A 2D sheet of tin disulfide was studied in DFT (PBEsol), where its ionization energy equals 6.75 eV.
orthorhombic GePbCSn in Pmm2, no. 25 was studied in PET-MAD-S 1.6 (machine-learned potential) (remark: doubtful: it relaxed to a cell whose proportions differ from the given one's by over 8%), where its shear modulus (Hill average) equals 21.55 GPa, its Young's modulus (Hill average) equals 58.33 GPa, its Poisson's ratio (Hill average) equals 0.354, its longitudinal speed of sound in a polycrystal equals 3.612 km/s, its transverse speed of sound in a polycrystal equals 1.719 km/s and its elastic Debye temperature equals 201.3 K.
Within r2SCAN meta-GGA, cubic perovskite silver tantalate ((001) biaxial strain, ε∥ = -3%, ε⊥ = 0) is found to have a mean electron effective mass of 0.36 m_e.
Within PET-OMAD-S+D3(BJ) (machine-learned potential), InGaAlSb3 in Cm is found to have an elastic Debye temperature of 225.9 K.
Within DFT (PBE), orthorhombic MnCoPd3Pt3 intermetallic in Pmm2, no. 25 (lattice fixed to that of MnCoPd3Ni3) is found to have a mean distance to the nearest neighbour of 2.622 Å and a mean distance from the Pt site to its 12 nearest neighbours of 2.644 Å.
Within DFT (PBEsol), wurtzite MgSe in P63mc is found to have a bulk modulus of 48 GPa. Experiment gives MgSe (Fm-3m) a bulk modulus of 62.8 GPa (powder, energy-dispersive X-ray diffraction under pressure).
rhombohedral C3Si2 in R3m, no. 160 was studied in GFN1-xTB (tight binding), where its mean electron effective mass equals 0.62 m_e.
Within PBE+D3(BJ), hexagonal ReSSe in P-6m2, no. 187 is found to have a density of 9.197 g/cm³, a mean distance to the nearest neighbour of 2.466 Å, a lattice constant a of 3.168 Å, a lattice constant c of 12.35 Å and a mean distance from the Re site to its 6 nearest neighbours of 2.466 Å.
Within DFT (PBEsol), orthorhombic ordered Hf0.5Ti0.5Si in Cmmm, no. 65 (P = 5 GPa) is found to have a density of states within about 0.2 eV of the Fermi level of 0.453 states/eV per atom.
Within DFT (PBEsol), orthorhombic chromium vanadate in Cmmm, no. 65 (-1% uniaxial deformation along [001]) is found to have a net magnetic moment of 0.50 μB/atom.
Within DFT (PBE), KRbMn2F6 in Fm-3m is found to have a volume of 15.5 Å³/atom.
Within PBE+D3, tetragonal Ga3AsSb2 in I-4m2, no. 119 (remark: doubtful) is found to have a shear modulus (Hill average) of 31.02 GPa, a Young's modulus (Hill average) of 77.91 GPa, an elastic constant C11 of 97.48 GPa, an elastic constant C12 of 23.52 GPa, an elastic constant C13 of 38.25 GPa and an elastic constant C33 of 83.39 GPa.